At the PBE+U level, CoF2O3V in Cmcm shows a volume of 13.0 Å3/atom.
At the PET-OMat-S+D3(BJ) (machine-learned potential) level, O2Rb2Sn in P212121 (-0.5% equibiaxial strain in (001)) shows a volume of 23.8 Å3/atom. In experiments on unstrained O2Rb2Sn (P212121), the volume is 24.10 Å³/atom (diffraction).
According to PBE, TlPbI3 in Pm-3m (at 2 GPa) has a volume of 45.6 Å3/atom. As measured, TlPbI3 (Cmcm) at ambient pressure has a volume of 40.81 Å³/atom (diffraction).
According to LDA, AlPO4 in I-4 (-0.75% biaxial strain in the (001) plane) has a volume of 14.3 Å3/atom. Measurements on unstrained AlPO4 (I-4) find a volume of 12.94 Å³/atom (diffraction).
At the r2SCAN level, BiHf2NaO6 in P4/mmm shows a volume of 13.5 Å3/atom.
According to PBE, Co3Ru3Ta2 in Pmmm has a volume of 13.5 Å3/atom.
According to PBEsol, HfNbSi4Ti2 in Pmmm (-1% equibiaxial strain in (001)) has a volume of 15.1 Å3/atom.
At the PET-MAD-S 1.6 (machine-learned potential) level, AlCu in R-3m (+1.6% equibiaxial strain in (10-10)) shows a volume of 13.6 Å3/atom. As measured, unstrained AlCu (C2/m) has a volume of 14.03 Å³/atom (diffraction).
At the PET-OMat-S (machine-learned potential) level, GaS6Ti2Tl in Pmm2 (remark: doubtful: it relaxed to a cell whose proportions differ from the given one's by over 8%) shows a volume of 27.6 Å3/atom.
At the GFN1-xTB (tight binding) level, Si2C3 in I-4m2 (-2.4% uniaxial strain along [001]) shows a volume of 9.9 Å3/atom.
According to MACE-MPA-0 (machine-learned potential), CrCsP2Se7 in C2 (+1% uniaxial strain parallel to [100]) has a volume of 31.4 Å3/atom.
At the PBE+D3(BJ) level, BiVS4 in P-6m2 shows a volume of 20.1 Å3/atom.
At the PBEsol level, cubic BaO3Ti shows a volume of 12.7 Å3/atom. When BaO3Ti (Pm-3m) is measured, the volume is 12.86 Å³/atom (diffraction).
At the MACE-MPA-0 (machine-learned potential) level, Co4IrSi10 in I4/mmm shows a volume of 13.5 Å3/atom.
At the PBE level, Al2AsN in R3m shows a volume of 16.3 Å3/atom.
According to PBEsol, Al2LaO6Y in I-42m (pressurized to 8 GPa) has a volume of 10.1 Å3/atom.
According to MACE-MPA-0 (machine-learned potential), GeHfO4 in Pmn21 has a volume of 11.2 Å3/atom. Experimentally, GeHfO4 (I41/a) has a volume of 10.34 Å³/atom (diffraction).
At the PET-OMat-S (machine-learned potential) level, O6RuSr2Ti in P4/mmm (pressurized to 3 GPa) shows a volume of 12.1 Å3/atom.
According to PET-MAD-S 1.6 (machine-learned potential), CdHg3O6Zn2 in P3m1 (pressurized to 3 GPa) has a volume of 14.7 Å3/atom.
According to PBE+D3(BJ), ordered MoS0.75Se1.25 in P3m1 (ordered, space group P3m1, 25% unlike pairs) has a volume of 18.8 Å3/atom.
According to PET-OMat-S (machine-learned potential), Cr2KLaO6 in P4/mmm (pressurized to 2 GPa) has a volume of 11.5 Å3/atom.
According to LDA, Al2Co in P-3m1 (pressurized to 2 GPa) has a volume of 12.8 Å3/atom.
According to MS2, α-quartz O2Si in P3121 has a volume of 12.8 Å3/atom. In experiments on it, the volume is 12.56 Å³/atom (diffraction).
According to PBEsol, ordered W0.8Mo0.2N in P-6m2 (+3% uniaxial strain parallel to [0001]) has a volume of 10.2 Å3/atom.
At the LDA level, MnSb2Si in P3m1 (+1.5% equibiaxial strain in (0001)) shows a volume of 25.8 Å3/atom.
According to PET-OMAD-S (machine-learned potential), Al5As5B2Sb2 in R3m has a volume of 21.4 Å3/atom.
At the PBEsol level, GaInMg3O6 in R3m shows a volume of 11.8 Å3/atom.
At the PET-OMat-S (machine-learned potential) level, Ga2InNSb2 in P3m1 shows a volume of 25.5 Å3/atom.
According to PET-OMat-S (machine-learned potential), β-Co (-1.5% uniaxial strain parallel to [110]) has a volume of 10.8 Å3/atom. In experiments on unstrained Co (Fm-3m), the volume is 11.13 Å³/atom (291 K, diffraction).
At the rev-vdW-DF2 level, I3Sb in P63 shows a volume of 41.0 Å3/atom. In the lab, I3Sb (R-3) shows a volume of 42.20 Å³/atom (diffraction).
At the revPBE level, hcp Sc in P63/mmc shows a volume of 25.3 Å3/atom. As measured, Sc (P63/mmc) has a volume of 24.97 Å³/atom (diffraction).
At the PET-MAD-S 1.6 (machine-learned potential) level, Bi2Pt in P31m shows a volume of 26.6 Å3/atom. Measurements on Bi2Pt (Pa-3) find a volume of 25.09 Å³/atom (diffraction).